Calculated properties

LDA gives KInMo₂O₈ [P3̄m1, trigonal] (remark: doubtful: it includes the strain energy of another functional's geometry) a ΔE_f of -2.18 eV per atom.

r2SCAN predicts that InAl₅P₂As₄ [P3m1, trigonal] (at 1.5 GPa) has an electron band mass of 0.34 m_e.

rVV10 predicts that C₇H₈N₄Se [P2₁, monoclinic] has an incompressibility of 13 GPa.

r2SCAN+rVV10 predicts that C₄MnNS₅ [C2/c, monoclinic] (at 2 GPa) (remark: doubtful) has an electron band mass of 1.76 m_e.

SevenNet-l3i5 (machine-learned potential) predicts that WPt₄ [I4/m, tetragonal] has a V/N of 15.5 Å³/atom.

PBEsol gives Pb₄BiSbBr₂ [P1̄, triclinic] a ΔE_f of -0.30 eV per atom.

PBEsol predicts that AgCuMgSiS₄ [I4̄, tetragonal] has a V/N of 19.6 Å³/atom.

rVV10 gives C10H6In2F4N4 [C2/m] a calculated band-gap energy of 2.70 eV.

r2SCAN+D3(BJ) predicts that ordered AlGaSe₁.₅Te₁.₅ [P2/m, monoclinic] has an Al-site bond length averaged over the 6 nearest neighbours of 2.711 Å.

AM05 predicts that Sr₄SbAsBr₂ [P2₁/m, monoclinic] has a hole effective mass (harmonic mean over directions) of 0.569 m_e.

optPBE-vdW gives ordered NiWSi₁.₅Ge₀.₅ [P4mm, tetragonal] a V/N of 13.6 Å³/atom.

SCAN predicts that TaNb₂Cu₂Al₇ [Cm, monoclinic] has a mean density of states in a window of roughly ±0.4 eV centred on E_F of 0.524 states/eV per atom.

r2SCAN gives YNiCu [Pmma] a V/N of 17.7 Å³/atom.

BLYP predicts that WV2C [Cmcm] (+2% uniaxial strain along [100]) has a mean density of states in a window of roughly ±0.2 eV centred on E_F of 0.500 states/eV per atom.

HSE06 gives wurtzite ZnS [P63mc] (+1.5% biaxial strain in the (11-20) plane) a calculated min. direct gap of 3.197 eV. Experimentally, unstrained ZnS (2H, P63mc) has a band gap of 3.91 eV (2 K, gap at Gamma).

LDA predicts that WNb₃S₇Te [Pm, monoclinic] has a mean density of states in a window of roughly ±0.4 eV centred on E_F of 0.611 states/eV per atom.

LDA predicts that CdSb₂ [P3̄m1, trigonal] has a Θ_D (elastic) of 195.9 K.

r2SCAN+rVV10 predicts that CTe₂ [P4₂/mnm, tetragonal] has a V/N of 35.7 Å³/atom.

PBEsol gives VHfCN [R3m] a V/N of 10.2 Å³/atom.

PBEsol predicts that Ni₃Sn₂Sb [P4/mmm, tetragonal] has a V/N of 16.1 Å³/atom.

GAM gives NaScTe2 [R-3m] a median ħω of optical transitions of 3.196 eV.

optPBE-vdW predicts that CdO [Fm3̄m, cubic] (on the lattice of CaO) has an incompressibility of 109 GPa. Measurements on CdO (Fm-3m) find a bulk modulus of 147 GPa (powder, high-pressure X-ray diffraction).

r2SCAN+D3(BJ) gives VMo3S7Se [P3m1] (on the lattice of NbMo3S7Se) a mean density of states in a window of roughly ±0.4 eV centred on E_F of 0.117 states/eV per atom, a spin polarization ratio near the Fermi energy of -36.02 %, a VRH shear modulus G of 35.34 GPa, a Hill Young's modulus E_H of 85.58 GPa, an elastic stiffness coefficient c11 of 195.2 GPa and an elastic stiffness coefficient c12 of 49.65 GPa.

PET-MAD-S 1.6+D3(BJ) (machine-learned potential) predicts that Ba₂TiSnO₆ [P4/mmm, tetragonal] has an elastic stiffness coefficient c44 of 113.9 GPa, a ν (Hill average) of 0.225, a longitudinal sound velocity v_l (polycrystalline) of 6.855 km s⁻¹, a transverse sound velocity v_t of the polycrystalline aggregate of 4.082 km s⁻¹ and a Θ_D (elastic) of 567.5 K.